Relaxed structures from a DFT study of Cr on Ta's site in Ta3N5 (Cmcm)

They can include metastable forms and reference structures, such as a clean host or a free molecule. Learned potentials proposed many of the starting structures, and made any amorphous part.

A periodic cell (CrN50Ta29, atomic moments summing to 1 μB), relaxed in r2SCAN with forces of up to 0.15 eV/Å left:
80
Lattice="0 -10.2616 0 0 0 10.2984 -9.6807 -5.1308 0" pbc="T T T"
Ta -7.728 -11.632 0.611
Ta -3.866 -11.63 0.608
Ta -9.677 -6.48 0.639
Ta -5.805 -6.5 0.606
Ta -1.945 -6.497 0.612
N -5.799 -12.236 0.76
N -7.746 -7.098 0.763
N -3.88 -7.107 0.758
N -0.001 -7.083 0.76
N -1.933 -1.966 0.761
N -7.736 -9.773 1.219
N -3.871 -9.783 1.22
N -5.811 -4.652 1.219
N -1.946 -4.641 1.217
N -9.677 -14.904 1.272
N -7.739 -12.695 2.564
Ta -3.877 -8.255 2.58
Ta -7.75 -8.247 2.57
Ta -0.01 -8.201 2.558
N -5.804 -7.573 2.58
N -1.947 -7.556 2.565
Ta -5.823 -3.124 2.576
Ta -1.952 -3.116 2.574
N -3.879 -2.442 2.579
N -0.001 -2.416 2.582
N -7.753 -9.778 3.931
N -3.859 -9.795 3.922
N -5.816 -4.665 3.92
N -1.925 -4.645 3.929
N -0.033 -9.725 4.018
N -0.001 -7.073 4.338
N -5.833 -12.257 4.408
N -7.742 -7.096 4.388
N -3.852 -7.124 4.409
N -1.943 -1.963 4.391
Ta -7.781 -11.642 4.543
Ta -3.892 -11.643 4.531
Ta -9.679 -6.531 4.542
Ta -5.789 -6.514 4.527
Ta -1.9 -6.51 4.538
Cr -0.004 -8.979 5.663
Ta -7.737 -8.893 5.765
Ta -3.821 -8.9 5.777
Ta -5.859 -3.772 5.771
Ta -1.946 -3.763 5.769
N -7.856 -13.47 5.907
N -5.792 -8.322 5.907
N -1.818 -8.338 5.897
N -9.68 -8.234 5.907
N -3.885 -3.192 5.909
N -9.651 -5.513 6.348
N -3.869 -10.757 6.368
N -7.761 -10.748 6.377
N -5.821 -5.628 6.367
N -1.919 -5.618 6.375
N -5.831 -12.984 7.693
Ta -7.78 -12.295 7.715
Ta -3.873 -12.295 7.712
N -3.841 -7.854 7.691
N -7.743 -7.798 7.713
Ta -5.782 -7.165 7.709
Ta -1.868 -7.162 7.715
Ta -9.663 -7.101 7.738
N -1.93 -2.668 7.712
N -9.675 -12.917 7.828
N -3.88 -10.753 9.066
N -7.746 -10.739 9.073
N -9.678 -5.594 9.089
N -5.791 -5.622 9.064
N -1.928 -5.609 9.07
N -9.677 -8.27 9.515
N -5.805 -8.296 9.521
N -3.872 -3.165 9.523
N -7.732 -13.42 9.558
N -1.944 -8.292 9.554
Ta -7.749 -8.889 9.673
Ta -3.872 -8.9 9.674
Ta -0.003 -8.869 9.675
Ta -5.813 -3.77 9.671
Ta -1.936 -3.757 9.67

A periodic cell (CrN50Ta29, net moment 1 μB), relaxed in HSE06 with forces of up to 0.25 eV/Å left:
80
Lattice="0 -10.2616 0 0 0 10.2984 -9.6807 -5.1308 0" pbc="T T T"
Ta -7.742 -11.649 0.609
Ta -3.868 -11.638 0.603
Ta -9.679 -6.496 0.625
Ta -5.806 -6.507 0.605
Ta -1.933 -6.516 0.608
N -5.807 -12.25 0.757
N -7.75 -7.121 0.765
N -3.875 -7.119 0.757
N -0.002 -7.127 0.758
N -1.933 -1.989 0.764
N -7.737 -9.787 1.221
N -3.861 -9.789 1.209
N -0.001 -9.796 1.23
N -5.821 -4.658 1.209
N -1.943 -4.656 1.22
N -7.742 -12.702 2.563
Ta -7.72 -8.252 2.581
Ta -3.872 -8.258 2.578
Ta -0.014 -8.245 2.621
N -5.807 -7.582 2.573
N -1.944 -7.574 2.566
Ta -5.833 -3.127 2.579
Ta -1.98 -3.123 2.582
N -3.879 -2.45 2.575
N -0.002 -2.38 2.604
N -7.743 -9.761 3.942
N -3.883 -9.79 3.925
N -5.8 -4.659 3.924
N -1.937 -4.63 3.94
N -0.001 -9.732 4.014
N -0.001 -7.018 4.297
N -5.819 -12.258 4.388
N -7.74 -7.077 4.377
N -3.863 -7.123 4.386
Ta -9.678 -6.485 4.398
N -1.943 -1.949 4.38
Ta -7.779 -11.647 4.544
Ta -3.889 -11.634 4.54
Ta -5.787 -6.502 4.544
Ta -1.899 -6.513 4.545
Ta -7.746 -8.868 5.753
Ta -3.829 -8.889 5.758
Ta -5.856 -3.758 5.759
Ta -1.933 -3.733 5.755
N -7.795 -13.436 5.886
Cr -0.002 -9.023 5.875
N -5.81 -8.291 5.913
N -1.879 -8.307 5.886
N -9.676 -8.127 5.915
N -3.865 -3.159 5.914
N -7.784 -10.73 6.366
N -3.867 -10.746 6.365
N -5.811 -5.616 6.364
N -1.889 -5.598 6.366
N -0.001 -0.254 6.453
N -9.676 -13.002 7.7
N -5.82 -12.969 7.7
Ta -7.765 -12.302 7.673
Ta -3.871 -12.29 7.712
N -7.74 -7.814 7.736
N -3.853 -7.835 7.7
Ta -5.784 -7.159 7.715
Ta -1.89 -7.171 7.671
N -1.933 -2.684 7.731
Ta -9.666 -7.192 7.827
N -7.752 -10.754 9.076
N -3.869 -10.753 9.076
N -9.676 -5.622 9.076
N -5.807 -5.623 9.076
N -1.926 -5.623 9.075
N -7.749 -13.413 9.525
N -9.678 -8.307 9.521
N -5.795 -8.3 9.522
N -1.926 -8.284 9.523
N -3.88 -3.168 9.523
Ta -7.72 -8.921 9.687
Ta -3.859 -8.897 9.678
Ta -0.001 -8.876 9.699
Ta -5.823 -3.766 9.677
Ta -1.963 -3.789 9.686

A periodic cell (CrN50Ta29, charge -1, net moment 2 μB), relaxed in HSE06 with forces of up to 0.28 eV/Å left:
80
Lattice="0 -10.2616 0 0 0 10.2984 -9.6807 -5.1308 0" pbc="T T T"
Ta -7.738 -11.63 0.607
Ta -3.868 -11.636 0.608
Ta -9.678 -6.496 0.627
Ta -5.805 -6.506 0.609
Ta -1.934 -6.5 0.609
N -5.804 -12.241 0.764
N -7.744 -7.105 0.766
N -3.877 -7.111 0.762
N 0 -7.099 0.763
N -1.938 -1.974 0.766
N -7.749 -9.777 1.213
N -3.877 -9.784 1.214
N -0.004 -9.783 1.248
N -5.809 -4.653 1.213
N -1.939 -4.647 1.212
N -7.743 -12.697 2.57
Ta -7.764 -8.253 2.575
Ta -3.882 -8.255 2.575
Ta -0.012 -8.242 2.582
N -5.807 -7.574 2.576
N -1.942 -7.566 2.568
Ta -5.823 -3.122 2.577
Ta -1.941 -3.121 2.578
N -3.877 -2.442 2.578
N -0.002 -2.446 2.566
N -7.752 -9.785 3.937
N -3.861 -9.791 3.927
N -5.818 -4.66 3.926
N -1.931 -4.654 3.936
N 0 -9.742 3.989
N -5.819 -12.256 4.393
N -7.744 -7.105 4.384
N -3.865 -7.123 4.392
N -0.002 -7.107 4.369
N -1.939 -1.976 4.385
Ta -7.767 -11.657 4.548
Ta -3.872 -11.641 4.535
Ta -5.805 -6.508 4.535
Ta -1.914 -6.524 4.548
Ta -9.676 -6.479 4.586
Cr -0.005 -8.898 5.666
Ta -7.738 -8.896 5.758
Ta -3.825 -8.89 5.768
Ta -5.856 -3.757 5.77
Ta -1.939 -3.763 5.76
N -7.803 -13.428 5.91
N -9.676 -8.278 5.913
N -5.793 -8.303 5.914
N -1.869 -8.299 5.909
N -3.879 -3.169 5.912
N -9.676 -5.575 6.349
N -7.746 -10.747 6.374
N -3.863 -10.749 6.363
N -5.816 -5.619 6.362
N -1.927 -5.616 6.371
N -5.818 -12.976 7.705
Ta -7.774 -12.299 7.703
Ta -3.865 -12.284 7.711
N -7.74 -7.804 7.717
N -3.856 -7.846 7.709
Ta -5.792 -7.154 7.712
Ta -1.88 -7.168 7.707
Ta -9.668 -7.079 7.692
N -1.932 -2.672 7.714
N -9.676 -12.93 7.798
N -7.747 -10.74 9.08
N -3.879 -10.745 9.076
N -9.676 -5.597 9.097
N -5.793 -5.615 9.075
N -1.925 -5.61 9.078
N -7.733 -13.416 9.547
N -9.679 -8.272 9.523
N -5.808 -8.283 9.525
N -1.942 -8.287 9.546
N -3.868 -3.153 9.524
Ta -7.761 -8.886 9.668
Ta -3.875 -8.889 9.674
Ta -0.001 -8.873 9.675
Ta -5.81 -3.76 9.676
Ta -1.926 -3.758 9.67

A periodic cell (CrN50Ta29, charge -2, net moment 3 μB), relaxed in HSE06 with forces of up to 0.16 eV/Å left:
80
Lattice="0 -10.2616 0 0 0 10.2984 -9.6807 -5.1308 0" pbc="T T T"
Ta -7.75 -11.63 0.604
Ta -3.867 -11.638 0.612
Ta -9.679 -6.5 0.625
Ta -5.809 -6.512 0.616
Ta -1.922 -6.502 0.605
N -0.001 -7.102 0.745
N -5.809 -12.242 0.761
N -7.746 -7.105 0.766
N -3.874 -7.112 0.761
N -1.941 -1.975 0.767
N -7.755 -9.785 1.22
N -3.88 -9.784 1.217
N -0.005 -9.78 1.22
N -5.808 -4.655 1.214
N -1.934 -4.653 1.219
N -7.747 -12.695 2.575
Ta -7.778 -8.256 2.581
Ta -0.015 -8.27 2.615
Ta -3.89 -8.247 2.573
N -5.818 -7.573 2.57
N -1.944 -7.567 2.574
Ta -5.821 -3.115 2.576
Ta -1.933 -3.124 2.583
N -0.006 -2.467 2.552
N -3.872 -2.44 2.571
N -7.746 -9.789 3.939
N -3.874 -9.787 3.923
N -0.003 -9.751 3.92
N -5.807 -4.654 3.922
N -1.938 -4.659 3.938
N -5.798 -12.247 4.374
N -7.754 -7.094 4.377
N -3.888 -7.113 4.373
N -0.003 -7.092 4.398
N -1.928 -1.967 4.381
Ta -3.857 -11.638 4.534
Ta -5.822 -6.502 4.536
Ta -7.753 -11.674 4.555
Ta -1.93 -6.543 4.558
Ta -9.677 -6.408 4.6
Cr 0.001 -8.814 5.741
Ta -7.749 -8.9 5.751
Ta -3.856 -8.884 5.758
Ta -5.822 -3.755 5.765
Ta -1.925 -3.766 5.75
N -7.712 -13.406 5.903
N -9.674 -8.314 5.922
N -5.812 -8.279 5.913
N -1.964 -8.274 5.911
N -3.858 -3.151 5.911
N -7.728 -10.744 6.377
N -3.868 -10.745 6.363
N -9.674 -5.608 6.383
N -5.805 -5.615 6.366
N -1.943 -5.612 6.377
N -5.788 -12.976 7.723
N -9.673 -12.935 7.744
Ta -7.748 -12.31 7.682
Ta -3.85 -12.281 7.713
N -7.737 -7.824 7.734
N -3.882 -7.847 7.732
Ta -5.8 -7.15 7.717
Ta -1.902 -7.181 7.684
Ta -9.667 -7.088 7.678
N -1.928 -2.684 7.729
N -7.741 -10.747 9.076
N -3.872 -10.744 9.077
N -9.674 -5.608 9.097
N -5.799 -5.612 9.08
N -1.931 -5.617 9.076
N -7.733 -13.422 9.529
N -9.679 -8.288 9.545
N -5.812 -8.285 9.539
N -1.94 -8.291 9.529
N -3.861 -3.154 9.534
Ta -7.764 -8.896 9.667
Ta -3.88 -8.888 9.674
Ta 0 -8.881 9.67
Ta -5.804 -3.756 9.677
Ta -1.921 -3.769 9.67

A periodic cell (CrN50Ta29, charge -3), relaxed in HSE06 with forces of up to 0.11 eV/Å left:
80
Lattice="0 -10.2616 0 0 0 10.2984 -9.6807 -5.1308 0" pbc="T T T"
Ta -7.749 -11.647 0.611
Ta -3.864 -11.648 0.618
Ta -9.678 -6.493 0.638
Ta -5.808 -6.52 0.62
Ta -1.92 -6.52 0.61
N -5.803 -12.256 0.768
N -7.745 -7.114 0.772
N -3.878 -7.125 0.765
N 0 -7.098 0.752
N -1.939 -1.983 0.775
N -9.665 -14.911 1.191
N -7.749 -9.796 1.227
N -3.89 -9.795 1.221
N -5.793 -4.664 1.222
N -1.941 -4.665 1.224
N -7.726 -12.719 2.581
Ta -7.782 -8.271 2.592
Ta -3.894 -8.256 2.584
N -5.82 -7.574 2.574
N -1.958 -7.595 2.578
Ta -5.813 -3.126 2.589
Ta -1.927 -3.142 2.597
N -0.006 -2.517 2.554
N -3.867 -2.433 2.579
Ta -0.015 -8.259 2.652
N -0.028 -9.818 3.793
N -3.868 -9.791 3.932
N -5.816 -4.663 3.934
N -1.996 -4.67 3.949
N -7.694 -9.796 3.95
N -9.679 -12.099 4.31
N -5.787 -12.262 4.385
N -7.759 -7.097 4.392
N -3.893 -7.123 4.381
N -1.924 -1.978 4.398
Ta -3.856 -11.641 4.54
Ta -5.821 -6.51 4.546
Ta -7.762 -11.69 4.575
Ta -1.917 -6.562 4.582
Ta -9.676 -6.407 4.651
Cr 0.001 -8.879 5.503
Ta -7.746 -8.91 5.753
Ta -3.831 -8.881 5.776
Ta -1.933 -3.777 5.753
Ta -5.849 -3.749 5.78
N -7.76 -13.413 5.903
N -9.676 -8.352 5.92
N -5.803 -8.292 5.922
N -1.919 -8.284 5.908
N -3.871 -3.161 5.919
N -7.736 -10.751 6.391
N -3.857 -10.748 6.371
N -9.663 -5.594 6.407
N -5.815 -5.619 6.373
N -1.927 -5.622 6.39
N -5.796 -12.988 7.724
Ta -7.774 -12.317 7.688
Ta -3.857 -12.292 7.715
N -3.878 -7.862 7.73
N -7.737 -7.824 7.734
Ta -5.801 -7.161 7.719
Ta -1.875 -7.189 7.688
Ta -9.67 -7.085 7.667
N -1.931 -2.687 7.726
N -9.673 -12.881 7.825
N -7.725 -10.755 9.09
N -3.879 -10.752 9.083
N -5.794 -5.622 9.084
N -1.947 -5.626 9.088
N -0.007 -0.496 9.099
N -7.725 -13.436 9.542
N -5.814 -8.287 9.541
N -1.946 -8.308 9.541
N -3.862 -3.157 9.537
N 0.001 -3.178 9.547
Ta -7.769 -8.904 9.679
Ta -3.88 -8.896 9.681
Ta -0.001 -8.897 9.666
Ta -5.804 -3.768 9.687
Ta -1.919 -3.778 9.68

A periodic cell (CrN50Ta29, charge -3, net moment 4 μB), relaxed in HSE06 with forces of up to 0.12 eV/Å left:
80
Lattice="0 -10.2616 0 0 0 10.2984 -9.6807 -5.1308 0" pbc="T T T"
Ta -3.867 -11.659 0.621
Ta -7.741 -11.64 0.608
Ta -5.806 -6.517 0.616
Ta -1.913 -6.504 0.608
Ta -0.003 -1.389 0.622
N -0.004 -7.116 0.743
N -5.813 -12.257 0.76
N -7.737 -7.113 0.781
N -3.87 -7.119 0.766
N -1.934 -1.985 0.777
N -7.76 -9.794 1.223
N -3.881 -9.797 1.219
N -0.003 -9.792 1.221
N -5.807 -4.658 1.221
N -1.93 -4.657 1.223
N -7.751 -12.704 2.587
Ta -7.776 -8.26 2.58
Ta -3.88 -8.255 2.571
Ta -0.008 -8.278 2.617
N -9.678 -7.607 2.564
N -5.808 -7.578 2.572
N -1.939 -7.576 2.58
Ta -5.819 -3.12 2.577
Ta -1.932 -3.127 2.585
N -3.869 -2.446 2.581
N -7.75 -9.797 3.943
N -3.875 -9.796 3.926
N -0.005 -9.759 3.926
N -5.812 -4.66 3.927
N -1.942 -4.664 3.942
N -5.798 -12.251 4.387
N -7.748 -7.1 4.38
N -3.886 -7.12 4.372
N -0.005 -7.108 4.413
N -1.922 -1.974 4.391
Ta -3.855 -11.649 4.533
Ta -5.818 -6.511 4.538
Ta -7.745 -11.682 4.555
Ta -1.927 -6.549 4.564
Ta -9.675 -6.42 4.604
Cr -0.006 -8.81 5.742
Ta -7.753 -8.908 5.755
Ta -3.865 -8.897 5.764
Ta -5.821 -3.759 5.771
Ta -1.924 -3.768 5.755
N -7.718 -13.415 5.908
N -9.672 -8.328 5.913
N -5.81 -8.286 5.908
N -1.972 -8.278 5.91
N -3.863 -3.159 5.909
N -7.728 -10.752 6.38
N -3.864 -10.756 6.366
N -9.671 -5.624 6.386
N -5.798 -5.622 6.368
N -1.939 -5.618 6.38
N -5.796 -12.986 7.723
Ta -7.756 -12.326 7.683
Ta -3.849 -12.295 7.72
N -3.886 -7.858 7.734
N -7.736 -7.83 7.73
N -0.002 -7.811 7.736
Ta -5.808 -7.158 7.725
Ta -1.909 -7.191 7.69
Ta -9.668 -7.101 7.68
N -1.928 -2.693 7.722
N -7.739 -10.756 9.08
N -3.872 -10.758 9.078
N -5.801 -5.619 9.08
N -1.928 -5.62 9.081
N 0.001 -0.489 9.099
N -7.744 -13.433 9.518
N -9.675 -8.295 9.546
N -5.808 -8.289 9.548
N -1.943 -8.3 9.526
N -3.867 -3.161 9.531
Ta -7.769 -8.903 9.668
Ta -3.886 -8.903 9.679
Ta -0.002 -8.891 9.679
Ta -5.803 -3.755 9.678
Ta -1.923 -3.764 9.671

A periodic cell (CrN50Ta29, charge -3, net moment 2 μB), relaxed in HSE06 with forces of up to 0.13 eV/Å left:
80
Lattice="0 -10.2616 0 0 0 10.2984 -9.6807 -5.1308 0" pbc="T T T"
Ta -7.75 -11.646 0.602
Ta -3.87 -11.647 0.614
Ta -9.678 -6.499 0.619
Ta -5.799 -6.502 0.61
Ta -1.915 -6.508 0.614
N -0.003 -7.107 0.744
N -5.803 -12.248 0.769
N -7.742 -7.105 0.769
N -3.88 -7.118 0.753
N -1.933 -1.971 0.777
N -9.679 -14.906 1.221
N -7.762 -9.79 1.22
N -3.877 -9.786 1.217
N -1.935 -4.655 1.22
N -5.809 -4.648 1.219
N -7.743 -12.692 2.589
Ta -7.769 -8.257 2.572
Ta -0.012 -8.263 2.617
Ta -3.884 -8.249 2.571
N -9.678 -7.598 2.55
N -5.816 -7.569 2.573
N -1.947 -7.566 2.583
Ta -5.817 -3.106 2.577
Ta -1.926 -3.12 2.583
N -3.861 -2.437 2.577
N -7.749 -9.792 3.938
N -3.881 -9.787 3.923
N -0.005 -9.749 3.917
N -5.808 -4.653 3.924
N -1.94 -4.658 3.937
N -5.788 -12.247 4.383
N -7.754 -7.095 4.377
N -3.893 -7.117 4.381
N -0.006 -7.089 4.418
N -1.919 -1.967 4.38
Ta -7.751 -11.679 4.546
Ta -3.855 -11.638 4.537
Ta -5.819 -6.502 4.531
Ta -1.93 -6.54 4.558
Ta -9.673 -6.407 4.601
Ta -7.754 -8.905 5.746
Cr -0.003 -8.806 5.745
Ta -1.928 -3.768 5.75
Ta -3.863 -8.883 5.76
Ta -5.819 -3.752 5.769
N -7.713 -13.407 5.9
N -9.672 -8.315 5.917
N -5.819 -8.277 5.914
N -1.976 -8.273 5.912
N -3.854 -3.151 5.907
N -7.723 -10.746 6.377
N -3.862 -10.746 6.364
N -9.672 -5.614 6.381
N -5.806 -5.612 6.364
N -1.941 -5.612 6.376
N -5.787 -12.973 7.716
Ta -7.744 -12.313 7.678
Ta -3.848 -12.282 7.718
N -7.742 -7.822 7.734
N -3.894 -7.849 7.728
N 0 -7.796 7.732
Ta -5.811 -7.152 7.719
Ta -1.909 -7.182 7.689
Ta -9.672 -7.094 7.68
N -1.925 -2.685 7.722
N -7.738 -10.752 9.074
N -3.875 -10.748 9.077
N -9.679 -5.604 9.094
N -5.797 -5.61 9.079
N -1.932 -5.617 9.075
N -7.738 -13.424 9.514
N -9.677 -8.288 9.546
N -5.817 -8.286 9.535
N -1.948 -8.294 9.514
N -3.858 -3.151 9.534
Ta -9.677 -14.004 9.672
Ta -7.771 -8.903 9.67
Ta -3.883 -8.886 9.677
Ta -1.929 -3.771 9.671
Ta -5.805 -3.747 9.678

A periodic cell (CrN50Ta29, net moment 1 μB), relaxed in DD-RSH-CAM with forces of up to 0.28 eV/Å left:
80
Lattice="0 -10.2616 0 0 0 10.2984 -9.6807 -5.1308 0" pbc="T T T"
Ta -7.742 -11.657 0.614
Ta -3.87 -11.639 0.604
Ta -9.678 -6.497 0.604
Ta -5.804 -6.507 0.607
Ta -1.93 -6.523 0.611
N -5.808 -12.252 0.762
N -7.751 -7.12 0.766
N -3.872 -7.121 0.762
N -0.001 -7.137 0.759
N -1.931 -1.987 0.767
N -7.734 -9.793 1.218
N -3.86 -9.792 1.21
N -0.001 -9.801 1.208
N -5.823 -4.662 1.211
N -1.946 -4.663 1.217
N -7.75 -12.716 2.567
Ta -7.692 -8.271 2.571
Ta -3.862 -8.265 2.578
Ta -0.014 -8.283 2.643
N -5.801 -7.597 2.564
N -1.935 -7.59 2.571
Ta -5.843 -3.135 2.582
Ta -2.008 -3.142 2.573
N -3.885 -2.464 2.566
N -0.002 -2.392 2.581
N -7.735 -9.772 3.942
N -3.882 -9.788 3.927
N -5.804 -4.659 3.928
N -1.946 -4.64 3.94
N 0 -9.783 3.986
N -0.001 -7.059 4.341
Ta -9.679 -6.54 4.324
N -5.816 -12.253 4.381
N -7.73 -7.09 4.362
N -3.867 -7.117 4.377
N -1.954 -1.96 4.367
Ta -3.888 -11.632 4.54
Ta -5.788 -6.5 4.545
Ta -7.774 -11.654 4.556
Ta -1.903 -6.521 4.557
Ta -7.746 -8.866 5.751
Ta -3.842 -8.886 5.762
Ta -5.841 -3.754 5.767
Ta -1.934 -3.731 5.752
N -7.756 -13.409 5.902
Cr 0.001 -8.906 5.87
N -5.814 -8.284 5.916
N -1.921 -8.276 5.903
N -9.675 -8.116 5.895
N -3.861 -3.154 5.916
N -7.782 -10.721 6.372
N -3.862 -10.743 6.363
N -5.814 -5.613 6.364
N -1.89 -5.589 6.372
N 0 -0.223 6.522
N -9.675 -12.963 7.717
N -5.807 -12.963 7.712
Ta -7.753 -12.289 7.683
Ta -3.867 -12.282 7.715
N -7.738 -7.82 7.733
N -3.866 -7.829 7.713
Ta -5.788 -7.152 7.719
Ta -1.903 -7.158 7.68
N -1.934 -2.686 7.728
Ta -9.667 -7.189 7.81
N -7.74 -10.751 9.081
N -3.866 -10.75 9.078
N -9.674 -5.614 9.052
N -5.81 -5.62 9.079
N -1.939 -5.62 9.082
N -7.743 -13.412 9.526
N -9.679 -8.301 9.513
N -5.8 -8.299 9.527
N -1.931 -8.284 9.521
N -3.876 -3.167 9.526
Ta -7.721 -8.918 9.681
Ta -3.863 -8.895 9.678
Ta -0.001 -8.86 9.69
Ta -5.82 -3.764 9.677
Ta -1.963 -3.786 9.681

A periodic cell (CrN50Ta29, charge -1, net moment 2 μB), relaxed in DD-RSH-CAM with forces of up to 0.24 eV/Å left:
80
Lattice="0 -10.2616 0 0 0 10.2984 -9.6807 -5.1308 0" pbc="T T T"
Ta -7.738 -11.631 0.609
Ta -3.868 -11.636 0.609
Ta -9.678 -6.497 0.628
Ta -5.805 -6.506 0.61
Ta -1.933 -6.501 0.61
N -5.805 -12.242 0.765
N -7.744 -7.106 0.767
N -3.876 -7.112 0.763
N 0 -7.102 0.766
N -1.939 -1.975 0.767
N -7.749 -9.778 1.213
N -3.877 -9.785 1.213
N -0.004 -9.785 1.247
N -5.809 -4.654 1.213
N -1.939 -4.648 1.212
N -7.744 -12.699 2.571
Ta -7.764 -8.255 2.575
Ta -3.882 -8.257 2.575
Ta -0.013 -8.249 2.584
N -5.807 -7.576 2.575
N -1.942 -7.568 2.568
Ta -5.824 -3.125 2.577
Ta -1.941 -3.124 2.577
N -3.877 -2.444 2.577
N -0.002 -2.449 2.564
N -7.752 -9.786 3.937
N -3.861 -9.791 3.927
N -5.817 -4.66 3.927
N -1.93 -4.655 3.936
N 0 -9.741 3.994
N -5.819 -12.257 4.392
N -7.743 -7.107 4.381
N -3.865 -7.123 4.391
N -0.003 -7.111 4.371
N -1.939 -1.977 4.382
Ta -7.767 -11.657 4.547
Ta -3.871 -11.641 4.533
Ta -5.805 -6.507 4.534
Ta -1.914 -6.523 4.547
Ta -9.676 -6.48 4.582
Cr -0.005 -8.897 5.674
Ta -7.738 -8.895 5.759
Ta -3.825 -8.889 5.769
Ta -5.856 -3.757 5.77
Ta -1.938 -3.762 5.761
N -7.803 -13.425 5.911
N -9.676 -8.274 5.915
N -5.794 -8.301 5.915
N -1.869 -8.297 5.91
N -3.878 -3.168 5.914
N -9.677 -5.574 6.347
N -7.747 -10.745 6.373
N -3.863 -10.747 6.362
N -5.816 -5.617 6.361
N -1.927 -5.615 6.371
N -5.817 -12.975 7.705
Ta -7.772 -12.296 7.703
Ta -3.863 -12.281 7.711
N -7.74 -7.802 7.718
N -3.856 -7.844 7.709
Ta -5.792 -7.151 7.712
Ta -1.881 -7.165 7.707
Ta -9.667 -7.077 7.692
N -1.931 -2.67 7.715
N -9.676 -12.927 7.798
N -7.747 -10.739 9.081
N -3.879 -10.744 9.076
N -9.676 -5.597 9.097
N -5.793 -5.614 9.075
N -1.925 -5.609 9.079
N -7.733 -13.415 9.546
N -9.679 -8.271 9.522
N -5.808 -8.282 9.524
N -1.942 -8.286 9.544
N -3.868 -3.152 9.523
Ta -7.761 -8.886 9.668
Ta -3.875 -8.889 9.672
Ta -0.002 -8.873 9.674
Ta -5.811 -3.76 9.675
Ta -1.927 -3.758 9.669

A periodic cell (CrN50Ta29, charge -2, net moment 3 μB), relaxed in DD-RSH-CAM with forces of up to 0.19 eV/Å left:
80
Lattice="0 -10.2616 0 0 0 10.2984 -9.6807 -5.1308 0" pbc="T T T"
Ta -7.75 -11.631 0.606
Ta -3.866 -11.638 0.614
Ta -9.679 -6.5 0.625
Ta -5.809 -6.512 0.617
Ta -1.922 -6.502 0.607
N -0.001 -7.104 0.747
N -5.809 -12.243 0.763
N -7.746 -7.106 0.767
N -3.874 -7.113 0.762
N -1.942 -1.975 0.768
N -7.755 -9.786 1.22
N -3.881 -9.785 1.217
N -0.005 -9.78 1.217
N -5.808 -4.655 1.213
N -1.935 -4.655 1.219
N -0.006 -2.472 2.549
N -7.747 -12.698 2.576
Ta -7.779 -8.259 2.58
Ta -0.016 -8.276 2.617
Ta -3.891 -8.249 2.573
N -5.818 -7.575 2.569
N -1.943 -7.57 2.575
Ta -5.821 -3.118 2.576
Ta -1.933 -3.127 2.582
N -3.873 -2.442 2.571
N -7.746 -9.789 3.939
N -3.874 -9.788 3.924
N -0.002 -9.755 3.922
N -5.806 -4.655 3.923
N -1.937 -4.66 3.938
N -5.798 -12.247 4.373
N -7.754 -7.096 4.375
N -3.889 -7.113 4.371
N -0.004 -7.094 4.399
N -1.929 -1.969 4.379
Ta -3.856 -11.638 4.533
Ta -5.822 -6.502 4.535
Ta -7.753 -11.674 4.554
Ta -1.931 -6.542 4.556
Ta -9.677 -6.412 4.596
Cr -9.68 -13.943 5.746
Ta -7.749 -8.9 5.752
Ta -3.857 -8.884 5.759
Ta -5.82 -3.754 5.765
Ta -1.924 -3.766 5.751
N -7.708 -13.405 5.906
N -9.674 -8.313 5.923
N -5.813 -8.277 5.914
N -1.967 -8.272 5.913
N -3.856 -3.149 5.913
N -7.728 -10.743 6.377
N -3.868 -10.743 6.362
N -9.674 -5.612 6.38
N -5.805 -5.613 6.365
N -1.943 -5.611 6.376
N -5.787 -12.974 7.723
N -9.673 -12.929 7.742
Ta -7.745 -12.306 7.683
Ta -3.848 -12.278 7.713
N -7.737 -7.822 7.734
N -3.884 -7.845 7.732
Ta -1.905 -7.177 7.685
Ta -9.667 -7.087 7.677
Ta -5.801 -7.147 7.718
N -1.927 -2.683 7.729
N -7.741 -10.746 9.077
N -3.872 -10.743 9.078
N -9.674 -5.607 9.096
N -5.799 -5.611 9.08
N -1.931 -5.616 9.077
N -7.732 -13.421 9.528
N -9.679 -8.288 9.545
N -5.813 -8.284 9.538
N -1.94 -8.29 9.528
N -3.861 -3.152 9.533
Ta -7.765 -8.896 9.666
Ta -3.881 -8.887 9.673
Ta -0.001 -8.88 9.667
Ta -5.804 -3.755 9.676
Ta -1.921 -3.769 9.669
